[r²SCAN] NiAs-type niobium(II) sulfide, -2% uniaxial strain along [1-100]: atomic volume = 15.5 Å^3/atom [experimental value: unstrained NbS (P63/mmc): volume 15.42 Å³/atom (diffraction)]
[MACE-MPA-0 (machine-learned potential)] InAl2NP2 (I-4m2): atomic volume = 18.1 Å^3/atom
[SCAN+rVV10] LaY3O4F4 (I4mm): atomic volume = 13.9 Å^3/atom
[MACE-MPA-0 (machine-learned potential)] ordered SrZn2Al0.5In0.5Si (C2): atomic volume = 20.9 Å^3/atom
[LAK] SrSbAsO6 (P312): atomic volume = 13.7 Å^3/atom
[HISS] Pd2AuCu3 (P4/mmm): atomic volume = 13.9 Å^3/atom
[LDA] YTlGeCl6 (P312): atomic volume = 28.0 Å^3/atom
[HSE06] MgZn4S3Se2 (R3m), +2.4% uniaxial strain along [1-100]: atomic volume = 22.0 Å^3/atom
[MEAM (force field)] TiAlN2 (P4/mmm): atomic volume = 9.2 Å^3/atom
[HSE06] ordered Sr0.5Ca0.5PbTe0.5S1.5 (Pm): atomic volume = 28.7 Å^3/atom
[MACE-MPA-0 (machine-learned potential)] TaMoCN (Imm2): atomic volume = 10.6 Å^3/atom
[PBEsol] MgMnCo2 (P4/mmm), -1.5% biaxial strain in the (001) plane: atomic volume = 11.9 Å^3/atom
[PBEsol] scandium sesquisulfide (Sc2S3) (R-3c), -0.8% biaxial strain in the (11-20) plane: atomic volume = 20.4 Å^3/atom
[r²SCAN] Ba3SrNb2O9 (P-3m1), -1.2% biaxial strain in the (0001) plane: atomic volume = 15.5 Å^3/atom [experimental value: unstrained Ba3SrNb2O9 (P63/mmc): volume 16.33 Å³/atom (diffraction)]
[PET-MAD-S 1.6+D3(BJ) (machine-learned potential)] PdPbF6 (R-3), -1% biaxial strain in the (0001) plane: atomic volume = 14.8 Å^3/atom
[PBEsol+D3] LaAu2ZnAl (I-4m2): atomic volume = 20.1 Å^3/atom
[PET-MAD-S 1.6 (machine-learned potential)] Ga2GeTe (I-42d): atomic volume = 26.4 Å^3/atom
[PBEsol] W4Rh (R-3m): atomic volume = 15.4 Å^3/atom
[SevenNet-0 (machine-learned potential)] Cs2GeCl2Br2 (I4/mmm): atomic volume = 36.6 Å^3/atom
[HSE12s+SOC] Ga3AlN3Sb (Cm): atomic volume = 14.3 Å^3/atom
[PET-OMAD-S (machine-learned potential)] MgHfZrIn (P2/m): atomic volume = 20.9 Å^3/atom
[r²SCAN] Hf5Mg (P4/mmm): atomic volume = 22.5 Å^3/atom
[HSE06+D3(BJ)] PtSSe (P3m1) (remark: doubtful: it relaxed to a cell whose proportions differ from the given one's by over 8%): atomic volume = 17.9 Å^3/atom
[MACE-MPA-0 (machine-learned potential)] Ni3In (Pm-3m): atomic volume = 13.1 Å^3/atom